DFT results

Crystal; Space group; Case; Method; Average volume per atom [Å³ per atom]; experiment
NiGaAl; F-43m, No. 216; -; SevenNet-0 (machine-learned potential); 15.0; -
Sn2Si2CGe3; Cm, No. 8; -; PET-OMAD-S (machine-learned potential); 21.3; -
Fe3Ge; Fm-3m; +2.4% uniaxial strain along [111]; HSE; 12.7; unstrained Fe3Ge (P63/mmc): volume 12.21 Å³/atom (diffraction)
IrAsTe; Pmn21; -; GGA-PBEsol; 20.4; -
RbGeO6I; P312, No. 149; -; SevenNet-0 (machine-learned potential); 16.3; -
Ca2Sn3Al; P1; -; PET-OMat-S (machine-learned potential); 27.2; -
MgLa2Y; P4mm, No. 99; +0.8% isotropic strain within the (001) plane; SOGGA; 30.5; -
InGaS2; I4/mcm; -; Hartree-Fock; 27.9; -
TbCo2Si2; I4/mmm, No. 139; -; PET-OMat-S (machine-learned potential); 14.7; volume 14.82 Å³/atom (diffraction)
rock salt GaTe; -; -; PET-MAD-S 1.6 (machine-learned potential); 25.2; GaTe (C2/m): volume 29.94 Å³/atom (diffraction)
PbGe; Imm2, No. 44; -; SevenNet-l3i5 (machine-learned potential); 33.5; -
Nb2InC; R3m, No. 160; -; AM05; 15.4; -